Task: estimate the r2SCAN result for CuBaNaRb7 (P-3m1, No. 164).
Answer: total magnetic moment per atom 0.00 μB/atom

Q: What does r2SCAN+D4 give for La(OH)3·H2O (Pmn21, No. 31)?
A: The total magnetic moment per atom is 0.00 μB/atom.

Q: What does HSE06 give for ReTiBa2O6 (Fm-3m, No. 225)?
A: The total magnetic moment per atom is 0.00 μB/atom.

Q: What does r2SCAN+rVV10 give for the Os2ScSb (110) surface (Fm-3m, No. 225)?
A: The surface formation energy is 2.22 J m-2.

Task: estimate the r2SCAN+rVV10 result for GeCl4 (P21/c).
Answer: total magnetic moment per atom 0.00 μB/atom

Task: estimate the r2SCAN+U result for WVO4 (C2/m, No. 12).
Answer: density ρ 7.71 g/cm^3 and formation energy ΔE_cp relative to the most competing phases 15 meV/atom

Q: What does HSE06 give for iron(III) antimonate (I41md, No. 109)?
A: The calculated E_g (direct) is 3.11 eV.

Task: estimate the r2SCAN result for Mn ferrite (Imma, No. 74) (transition: Curie).
Answer: ΔE (magnetically ordered → spin-disordered) 141 meV per spin, fraction of the local moment magnitude retained in the spin-disordered state 101 % and pressure of the spin-disordered paramagnetic state relative to the magnetically ordered state 2.2 GPa

Task: estimate the PBE result for U2GeN2 (P-3m1).
Answer: total magnetic moment per atom 0.00 μB/atom

Task: estimate the PBEsol, harmonic result for NiTiAs (P4/nmm, No. 129).
Answer: lowest zone-centre optic phonon wavenumber calculated with PBEsol (negative when imaginary) 121 cm-1, highest Γ-point phonon frequency without LO-TO splitting (PBEsol) 292 cm-1, lowest cell-doubling zone-boundary phonon frequency from PBEsol (imaginary frequencies given as negative) 63 cm-1, most negative imaginary-mode wavenumber calculated with the PBEsol functional (0 if none) 0 cm-1, maximum phonon frequency (PBEsol) 305 cm-1 and mean vibrational frequency calculated with the PBEsol functional 204 cm-1

Q: What does r2SCAN give for MnCs2PF (P4/nmm, No. 129)?
A: The cell volume per atom is 27.6 Å³ per atom.

Task: estimate the r2SCAN result for LiNa2BO3 (P21/m, No. 11).
Answer: density ρ 2.44 g/cm^3, formation energy ΔE_cp relative to the most competing phases 21 meV/atom and energy of cohesion 4.86 eV/atom

Task: estimate the HSE06 result for mercuric selenide (P43, No. 78).
Answer: calculated E_g (direct) 2.41 eV
As measured, HgSe (F-43m) has a band gap of 0.0 eV (zero-gap material).

Task: estimate the r2SCANh result for Lu2MgO4 (Fd-3m).
Answer: calculated band gap 5.19 eV

Q: What does r2SCANh give for HgBaO2 (R-3m, No. 166)?
A: The calculated E_g (direct) is 3.82 eV, the density ρ is 6.47 g/cm^3 and the formation energy ΔE_cp relative to the most competing phases is -178 meV/atom.

Task: estimate the r2SCAN result for BaHgIn (P63/mmc).
Answer: formation energy from the elements -0.57 eV/atom

Task: estimate the r2SCAN result for YNi4B (P6/mmm).
Answer: density ρ 7.62 g/cm^3, formation energy ΔE_cp relative to the most competing phases -31 meV/atom, energy of cohesion 5.28 eV/atom and DOS at E_F 0.38 per eV per atom

Q: What does HSEsol give for K2GeCl6 (I4/m, No. 87)?
A: The cell volume per atom is 25.6 Å³ per atom.

Task: estimate the r2SCAN result for ScVO4B (Pnma, No. 62).
Answer: cell volume per atom 10.4 Å³ per atom

Q: What does r2SCAN give for ScGdSb (P4/nmm, No. 129)?
A: The formation energy from the elements is -0.99 eV/atom.

Task: estimate the r2SCAN result for B2 PtHf.
Answer: formation energy from the elements -1.01 eV/atom
In the lab, PtHf (Cmcm) shows a formation enthalpy of -226 kJ/mol (experimental value quoted from Gachon et al.).

Task: estimate the r2SCAN+rVV10 result for Na2Ni5Co2O14 (P-3).
Answer: K_0 88 GPa

Task: estimate the HSE06 result for Ba2ZnF6 (Cmce).
Answer: calculated band gap 7.35 eV

Q: What does r2SCAN give for VTi2As2 (I4/mmm, No. 139)?
A: The G-modulus is 66 GPa and the Young's modulus is 172 GPa.